MACE-MPA-0 (machine-learned potential) predicts that monoclinic Al4Ti3W9 in C2 (remark: without LO-TO splitting) has a highest-frequency Γ mode without LO–TO splitting of 322 cm-1.
DFT (PBEsol) predicts that GaN (under biaxial strain of -0.5% in the (0001) plane) (remark: without LO-TO splitting) has a highest-frequency Γ mode without LO–TO splitting of 682 cm-1. Experimentally, unstrained GaN (P63mc) has a highest zone-centre phonon of 692 cm⁻¹ (300 K, inelastic x-ray scattering).
MACE-MPA-0 (machine-learned potential) gives hcp Re in P63/mmc (remark: without LO-TO splitting) a highest-frequency Γ mode without LO–TO splitting of 111 cm-1.
DFT (LDA) gives trigonal Pb2S2SeZn in P3m1 (remark: without LO-TO splitting) a highest-frequency Γ mode without LO–TO splitting of 246 cm-1.
PET-OMat-S (machine-learned potential) gives orthorhombic AlAsGa2P2 in Imm2 (remark: without LO-TO splitting) a highest-frequency Γ mode without LO–TO splitting of 417 cm-1.
MACE-MPA-0 (machine-learned potential) predicts that La2VMnS6 in Fm-3m (remark: not the ground state; without LO-TO splitting) has a highest-frequency Γ mode without LO–TO splitting of 357 cm-1.
PET-OMat-S (machine-learned potential) predicts that RuCoNi2Si8 in P4/mmm (remark: without LO-TO splitting) has a highest-frequency Γ mode without LO–TO splitting of 409 cm-1.
MACE-MPA-0+D3(BJ) (machine-learned potential) gives rhombohedral Al2BaHfO6 in R32 (remark: without LO-TO splitting) a highest-frequency Γ mode without LO–TO splitting of 757 cm-1.
PBE+D3(BJ) gives beta-InSe (remark: without LO-TO splitting) a highest-frequency Γ mode without LO–TO splitting of 225 cm-1. In experiments on InSe (P63/mmc), the highest zone-centre phonon is 226.7 cm⁻¹ (single crystal, Raman).
rigid-ion Morse (force field) gives anatase O2Ti in I41/amd (remark: without LO-TO splitting) a highest-frequency Γ mode without LO–TO splitting of 776 cm-1. Experiment gives O2Ti (I41/amd) a highest zone-centre phonon of 639 cm⁻¹ (anatase, powder, Raman).
DFT (PBE) gives tetragonal ordered PbSe0.5Te0.5 in P4/mmm (uniaxially strained by +1.5% along [110], zero transverse strain) (remark: without LO-TO splitting) a highest-frequency Γ mode without LO–TO splitting of 76 cm-1.
PET-MAD-S 1.6 (machine-learned potential) predicts that orthorhombic AlGa3In2Sb6 in Pmm2 (remark: without LO-TO splitting) has a highest-frequency Γ mode without LO–TO splitting of 316 cm-1.
DFT (PBEsol) gives MnSe in P63/mmc (remark: not the ground state; without LO-TO splitting) a highest-frequency Γ mode without LO–TO splitting of 199 cm-1.
SevenNet-0 (machine-learned potential) predicts that a free-standing 2D crystal of SSeZr (+0.5% in-plane biaxial strain) (remark: without LO-TO splitting) has a highest-frequency Γ mode without LO–TO splitting of 307 cm-1.
DFT (PBEsol) predicts that cubic Ca2HgSb in Fm-3m (remark: without LO-TO splitting) has a highest-frequency Γ mode without LO–TO splitting of 165 cm-1.
PBE+D4 predicts that hexagonal AuLi2P in P63/mmc (under biaxial strain of +2.4% in the (0001) plane) (remark: without LO-TO splitting) has a highest-frequency Γ mode without LO–TO splitting of 466 cm-1.
MACE-MPA-0 (machine-learned potential) gives orthorhombic ordered Hf0.5Zr0.5NbN2 in Pmmm (remark: without LO-TO splitting) a highest-frequency Γ mode without LO–TO splitting of 514 cm-1.
DFT (r2SCAN) gives AlBNSb in R3m (remark: without LO-TO splitting) a highest-frequency Γ mode without LO–TO splitting of 791 cm-1.
MACE-MPA-0 (machine-learned potential) predicts that rhombohedral CdO3Sn in R32 (under biaxial strain of +3% in the (0001) plane, other dimensions fixed) (remark: without LO-TO splitting) has a highest-frequency Γ mode without LO–TO splitting of 557 cm-1.
GFN1-xTB (tight binding) predicts that tetragonal ordered In0.5Ga0.5P0.5As0.5 in P-4m2 (under biaxial strain of +1.5% in the (001) plane, other dimensions fixed) (remark: without LO-TO splitting) has a highest-frequency Γ mode without LO–TO splitting of 332 cm-1.
DFT (PBE) gives MgZn3O4 in Pmm2 (remark: without LO-TO splitting) a highest-frequency Γ mode without LO–TO splitting of 533 cm-1.
PBE+D3(BJ) gives CdGeBr6 in R3 (on the lattice of CdSnBr6) (remark: without LO-TO splitting) a highest-frequency Γ mode without LO–TO splitting of 218 cm-1.
DFT (LDA) predicts that rhombohedral ordered Mg0.5Zn0.5O in R-3m (under biaxial strain of -0.5% in the (0001) plane) (remark: without LO-TO splitting) has a highest-frequency Γ mode without LO–TO splitting of 558 cm-1.
WC predicts that L10 CuNi (remark: without LO-TO splitting) has a highest-frequency Γ mode without LO–TO splitting of 309 cm-1.